Crystal	Symmetry	Theory	Volume [Å³/atom]	measured
marcasite-type iron diselenide	Pnnm, orthorhombic	PET-MAD-S 1.6 (machine-learned potential)	17	volume = 16.58 Å³/atom (diffraction)